Calculated properties

When InSbSe [Pm] is calculated with HISS, the calculated band gap is 1.64 eV. We ran DFT (PBEsol) on a neutral Si antisite on the Zn site (Si_Zn) (site 3 of 3) in Sr₂Zn₄GeSi₃ [P4̄m2] (30-atom cell) and found that its density of states N(E) averaged over approximately EF ± 0.4 eV is 0.217 states/eV per atom. We ran SCAN+rVV10 on a neutral Pt vacancy (V_Pt) in SrPtAl₆ [P4/mmm] (32-atom cell) and found that its density of states N(E) averaged over approximately EF ± 0.4 eV is 0.287 states/eV per atom. We ran DFT (PBEsol) on the (110) surface of Cd2OS [Cmc21] (10.5 Å film) (remark: doubtful: the cells may differ in a second way, such as a distortion that only some of them made, so their differences needn't come from the stated change) and found that its surface energy γ is 0.59 J m-2. We ran DFT (PBEsol) on the (111) face of antifluorite magnesium methanide (12.5 Å film) and found that its surface energy γ is 0.96 J m-2. We ran r2SCAN meta-GGA on the (110) face of PdAuAgCu [P4mm] (8.1 Å film) and found that its surface energy γ is 1.33 J m-2. When CrCo₂Ge Heusler alloy is calculated with r2SCAN meta-GGA, the density of states N(E) averaged over approximately EF ± 0.2 eV is 0.472 states/eV per atom, the average vF is 2.779 10⁵ m/s, the spin polarization near the Fermi level is 95.92 % and the largest on-site spin moment is 2.287 μB. When manganese dibromide [P6₃mc] is calculated with HSE06 hybrid DFT, the calculated largest gap near EF is 4.012 eV, the calculated E_LUMO − E_HOMO is 4.012 eV and the largest on-site spin moment is 4.567 μB. In the lab, MnBr2 (P-3m1) shows a band gap of 4.4 eV (film, 1 layer, 1.7 K, scanning tunnelling spectroscopy). In the lab, MnBr2 (trigonal, P-3m1) shows an ordered moment of 5 μB (for Mn, 1.35 K).